Computed values

* powellite (CaMoO₄): RPBE (remark: without LO-TO splitting) highest phonon wavenumber at q = 0 (without LO–TO splitting) 855 cm⁻¹; vs measured: highest zone-centre phonon 880 cm⁻¹ (scheelite, powder, Raman)
* Th₂S₃ (#62): BLYP formation energy -2.00 eV atom⁻¹; vs measured: formation enthalpy -258.6 kcal/mol (298 K, solution calorimetry)
* γ-Ag2WO4 (Fd-3m): optB88-vdW V/N 14.8 Å³ per atom
* Ba₆Al₄(B₆O₁₃)(B₆O₁₄)(BO₃)₂ (#2), on the r2SCAN structure: mTASK theoretical band gap 8.10 eV